Calculated properties

Q: What does DFT-r2SCAN give for brizziite (NaSbO₃)?
A: The volume is 13 Å^3/atom.
As measured, NaSbO3 (R-3) has a volume of 12.92 Å³/atom (diffraction).

Task: estimate the DFT-PBEsol result for In3Cu5O4 [Cm] (at 6 GPa).
Answer: volume 14 Å^3/atom

Task: estimate the rSCAN result for ferroelectric LiNbO₃ [#161].
Answer: volume 11 Å^3/atom
Experiment gives it a volume of 10.62 Å³/atom (diffraction).

Q: What does PET-MAD-S 1.6 (machine-learned potential) give for Ti₃Nb₂Al₃ [#193] (under biaxial strain of -0.75% in the (101̄0) plane)?
A: The volume is 17 Å^3/atom.

Task: estimate the MACE-MPA-0 (machine-learned potential) result for SrPd₂Ga₂ [#139].
Answer: volume 21 Å^3/atom

Task: estimate the DFT-PBE result for Ag₃In₃Pb₂ [#25] (pressurized to 4 GPa).
Answer: volume 23 Å^3/atom

Q: What does PET-MAD-S 1.6 (machine-learned potential) give for SnGe₂O₆ [#15] (under biaxial strain of -0.5% in the (001) plane)?
A: The volume is 13 Å^3/atom.

Q: What does PBE+D3(BJ) give for WMoP₂Cl₂ [#187]?
A: The volume is 17 Å^3/atom.

Task: estimate the DFT-PBE result for SnGe3Si2N8 [Pm].
Answer: volume 13 Å^3/atom

Task: estimate the PET-OMAD-S (machine-learned potential) result for NbW₃Si₈ [#65].
Answer: volume 14 Å^3/atom

Q: What does DFT-PBEsol give for Cu₃TaAs₂I₂ [#35] (under biaxial strain of +0.75% in the (010) plane)?
A: The volume is 24 Å^3/atom.

Q: What does DFT-PBE give for orthorhombic MgSiN2 [Pna21] (-2% uniaxial strain along [100])?
A: The volume is 11 Å^3/atom.

Q: What does PBE+U give for GdNi8As2P3 [Pmmn]?
A: The volume is 13 Å^3/atom.

Q: What does DFT (LDA) give for 1T-HfSe₂?
A: The volume is 23 Å^3/atom.

Q: What does DFT-PBEsol give for Mg₃Ni₃As₄ [#215]?
A: The volume is 18 Å^3/atom.

Q: What does PET-OMat-S (machine-learned potential) give for HgPb₂Sn [#8] (pressurized to 6 GPa) (remark: doubtful)?
A: The volume is 26 Å^3/atom.

Task: estimate the DFT-PBE result for Cr2HfCN2 [I4/mmm] (remark: not the ground state).
Answer: volume 10 Å^3/atom

Q: What does PET-MAD-S 1.6 (machine-learned potential) give for KH₂PO₃S [#8] (under biaxial strain of +0.5% in the (010) plane)?
A: The volume is 14 Å^3/atom.
When unstrained KH2PO3S (Cm) is measured, the volume is 14.40 Å³/atom (293 K, diffraction).

Q: What does optB88-vdW give for BaSrHfZrO₆ [#47]?
A: The volume is 15 Å^3/atom.

Task: estimate the PET-MAD-S 1.6+D3(BJ) (machine-learned potential) result for Sb₂STe₂ [#156].
Answer: volume 30 Å^3/atom

Task: estimate the PET-OMat-S (machine-learned potential) result for Ba2TiOF6 [Cc].
Answer: volume 16 Å^3/atom
As measured, Ba2TiOF6 (Cc) has a volume of 15.49 Å³/atom (diffraction).

Task: estimate the DFT-r2SCAN result for YScInN₃ [#8].
Answer: volume 13 Å^3/atom

Task: estimate the DFT-PBEsol result for SnO₂ [#180].
Answer: volume 23 Å^3/atom
In experiments on SnO2 (P42/mnm), the volume is 11.91 Å³/atom (diffraction).

Task: estimate the PET-OMAD-S (machine-learned potential) result for GaAlP2 [R3m].
Answer: volume 20 Å^3/atom